Calculated properties

r²SCAN run on Li₃CuS₂ (Ibam) finished: volume = 14.8 Å³ per atom
r²SCAN run on Mn₃Co₆Sn₂Te (Immm) finished: volume = 13.3 Å³ per atom
r2SCAN+U run on Co₅O₆ (C2/m) finished: volume = 10.1 Å³ per atom
r2SCAN+U run on Ni₉O₁₀ (P2/m) finished: volume = 9.5 Å³ per atom
r²SCAN run on Lu₂Ni₃Cu₁₄ (R3̄m) finished: volume = 12.9 Å³ per atom
r²SCAN run on Li₆GdAg₃ (C2/m) finished: volume = 18.8 Å³ per atom
r²SCAN run on Al₂SiS (I4̄2d) finished: volume = 21.6 Å³ per atom
rev-vdW-DF2 run on IrSeI (F4̄3m) finished: volume = 27.1 Å³ per atom
r²SCAN run on Eu₂C₆HS (P3m1) finished: volume = 13.0 Å³ per atom
r²SCAN run on KCuH₂ (Fddd) finished: volume = 15.8 Å³ per atom
PBE run on BaPr₃O₄N (Cmc2₁) finished: volume = 18.3 Å³ per atom
PBE run on YCoC₂ (Amm2) finished: volume = 12.1 Å³ per atom
r2SCAN+rVV10 run on Lu₃YO₆ (P2₁/m) finished: volume = 12.0 Å³ per atom
r2SCAN+rVV10 run on TlSrF₃ (R3c) finished: volume = 19.4 Å³ per atom
LDA run on Be3Al2Si5C8 (P3m1) finished: volume = 9.4 Å³ per atom
PBE run on TlHg2InTe4 (I-42m) finished: volume = 40.8 Å³ per atom
r²SCAN run on TaBe₂C₂ (P3̄m1), spin-unpolarized finished: volume = 8.6 Å³ per atom
r2SCAN+rVV10 run on Cr5O9Cl6 (Pm) finished: volume = 20.2 Å³ per atom
r²SCAN run on Cs₂NaTlF₆ (Fm3̄m) finished: volume = 18.2 Å³ per atom
r²SCAN run on K₃(CO₃)F (R3̄c) finished: volume = 16.0 Å³ per atom [expt.: volume 16.27 Å³/atom (diffraction)]
r²SCAN run on NdZn₂Ga₂ (I4/mmm) finished: volume = 18.8 Å³ per atom
r²SCAN run on KEu2Mg4Ge4 (Immm) finished: volume = 24.1 Å³ per atom
r²SCAN run on Rb3N2Br9 (P4/mmm) finished: volume = 42.2 Å³ per atom
r2SCAN+U run on TiWO₄ (I4₁md) finished: volume = 11.1 Å³ per atom